Q: What does PET-OMat-S (machine-learned potential) give for C40 MoSi2?
A: The lowest optical phonon at the zone centre (negative if imaginary) is 179.6 cm⁻¹.

Task: estimate the DFT (PBE) result for ZnCu (space group R-3m) (ε_biax = +1.5% in the (0001) plane).
Answer: density of states within about 0.2 eV of the Fermi level 0.277 states/eV per atom and mean in-plane stress, positive in tension 3.070 GPa

Q: What does PET-OMat-S (machine-learned potential) give for GaIn2Sb3 (space group Imm2)?
A: The lowest optical phonon at the zone centre (negative if imaginary) is 35.28 cm⁻¹.

Q: What does DFT (PBEsol) give for ordered Hf0.5Ti1.5CN (space group Pmm2) (-1.5% axial strain in the [010] direction)?
A: The lattice constant a is 3.082 Å, the lattice constant b is 4.253 Å, the lattice constant c is 6.177 Å, the density is 7.673 g/cm³, the mean distance to the nearest neighbour is 2.124 Å and the shortest distance from C to its first shell of neighbours is 2.118 Å.

Q: What does SevenNet-l3i5 (machine-learned potential) give for willemite-II Si3N4 (space group I-43d)?
A: The volume is 9.7 Å³ per atom.
Measurements on Si3N4 (P63/m) find a volume of 10.40 Å³/atom (295 K, diffraction).

Task: estimate the GW (G0W0 from PBE) result for 3C-SiC (+2.4% axial strain in the [110] direction).
Answer: theoretical band gap 1.97 eV
Experimentally, unstrained SiC (β (cubic, 3C), F-43m) has a band gap of 2.3 eV.

Task: estimate the DFT (LDA) result for Mg2TiGeO6 (space group R3) (-3% biaxial strain in the (0001) plane).
Answer: theoretical band gap 3.41 eV

Task: estimate the DFT (PBE) result for NiNaK2As2 (space group Ibam).
Answer: volume 26.9 Å³ per atom

Task: estimate the DFT (PBE) result for RhVTm (space group Pnma).
Answer: energy of formation -0.41 eV per atom

Q: What does DFT (PBE) give for Fe10DySi2 (space group Immm)?
A: The volume is 12.6 Å³ per atom.

Q: What does HSE06@PBE give for LuLaO3 (space group R-3c) (under 8 GPa)?
A: The theoretical smallest direct gap is 6.384 eV.
Experiment gives LuLaO3 (Pnma) an optical gap of 5.6 eV (at an unstated temperature, on a single crystal).

Task: estimate the MACE-MPA-0 (machine-learned potential) result for SnCSi6 (space group R3m) (remark: without LO-TO splitting).
Answer: top optical phonon 518 cm⁻¹

Task: estimate the rev-vdW-DF2 result for ordered MoSSe0.5Te0.5 (space group P3m1) (ε_biax = -3% in the (0001) plane).
Answer: lattice constant a 3.195 Å, lattice constant c 13.19 Å, density 6.588 g/cm³, mean distance to the nearest neighbour 2.475 Å, shortest distance from Se to its first shell of neighbours 2.524 Å and longest distance from Se to its first shell of neighbours 2.524 Å

Task: estimate the DFT (LDA) result for Al4Ni3 (space group C2/m).
Answer: volume 13.5 Å³ per atom

Q: What does HSE06@PBE give for Ta2O5 (space group I4/mmm) (at 5 GPa)?
A: The theoretical smallest direct gap is 3.564 eV.
Measurements on Ta2O5 (Amm2) at ambient pressure find a band gap of 4.0 eV (powder, diffuse reflectance).

Q: What does DFT (PBE) give for Li6SiMoO8 (space group Pm) (ε_biax = -1.5% in the (001) plane) (remark: doubtful)?
A: The hole mass (harmonic mean over directions) is 5.438 m_e.

Task: estimate the PBE+U result for Pt2GdP2 (space group P4/nmm).
Answer: lattice constant a 4.316 Å and lattice constant c 9.410 Å

Q: What does SevenNet-0 (machine-learned potential) give for Al2PtRh (space group P4/mmm) (remark: doubtful: it relaxed to a cell whose proportions differ from the given one's by over 8%)?
A: The shear modulus (Hill average) is 28.40 GPa, the Young's modulus (Hill average) is 81.46 GPa, the elastic constant C11 is 224.1 GPa, the elastic constant C12 is 198.2 GPa, the elastic constant C13 is 197.3 GPa and the elastic constant C33 is 227.7 GPa.

Task: estimate the optB88-vdW result for ordered LiTa0.5Nb0.5O3 (space group R3) (-1% axial strain in the [0001] direction) (remark: doubtful).
Answer: mean electron mass 1.38 electron masses

Task: estimate the PBE+D3(BJ) result for WSe3 (space group P6/mmm).
Answer: volume 32.0 Å³ per atom

Task: estimate the hybrid DFT (HSE06) result for tetragonal BaTiO3 (space group P4mm).
Answer: theoretical smallest direct gap 3.614 eV
In the lab, it shows a smallest direct gap of 3.05 eV (tetragonal, single crystal, 298 K, from k^2 extrapolation, optical absorption edge).

Task: estimate the DFT (PBEsol) result for Fe3Co2Pt (space group P4/mmm).
Answer: net moment 1.98 μB per atom

Q: What does WC give for SnCoLa2O6 (space group Fm-3m) (under 10 GPa)?
A: The density of states within about 0.2 eV of the Fermi level is 0.155 states/eV per atom and the largest spin moment on one atom is 0.000 μB.

Task: estimate the DFT (PBEsol) result for Rb4GaNbF12 (space group P-3m1).
Answer: density 3.833 g/cm³, mean distance to the nearest neighbour 2.096 Å, lattice constant a 5.951 Å, lattice constant c 10.35 Å and mean distance from the Nb site to its 6 nearest neighbours 1.904 Å

Task: estimate the PET-OMat-S (machine-learned potential) result for Ti2Co3Al3 (space group P-4m2) (+1.5% biaxial strain in the (001) plane).
Answer: volume 13.5 Å³ per atom

Task: estimate the LAK result for perovskite CoSrO3.
Answer: density of states within about 0.2 eV of the Fermi level 0.485 states/eV per atom, spin polarisation near the Fermi level -59.70 % and largest spin moment on one atom 2.534 μB
As measured, it has an ordered moment of 2.5 μB (cubic perovskite, single crystal, for Co, high-pressure synthesis).

Q: What does DFT (PBE) give for BiLi3 (space group P6_3/mmc) (-2.4% axial strain in the [0001] direction) (remark: doubtful)?
A: The mean electronic relative permittivity is 10.11 and the long-wavelength refractive index (mean over directions) is 3.180.

Q: What does DFT (PBEsol) give for a sheet of Fe2SbPSe6?
A: The density of states within about 0.2 eV of the Fermi level is 0.859 states/eV per atom, the spin polarisation near the Fermi level is -74.47 % and the largest spin moment on one atom is 0.750 μB.

Q: What does r²SCAN+D3(BJ) give for Ga7PAs6 (space group R3)?
A: The volume is 22.0 Å³ per atom.

Task: estimate the B3LYP result for CdCl2-type NiCl2 (space group R-3m) (ε_biax = -4.5% in the (0001) plane).
Answer: largest spin moment on one atom 1.561 μB
Experimentally, unstrained NiCl2 (R-3m) has an ordered moment of 2.11 μB (for Ni).

Q: What does DFT (PBEsol) give for TaNi3 (space group Fm-3m)?
A: The density is 12.27 g/cm³, the mean distance to the nearest neighbour is 2.503 Å, the lattice constant a is 5.781 Å and the mean distance from the Ni site to its 8 nearest neighbours is 2.503 Å.

Task: estimate the DFT (PBEsol) result for a sheet of VTiSe2Te2 (in-plane ε_xx = ε_yy = -1%).
Answer: net moment 0.20 μB per atom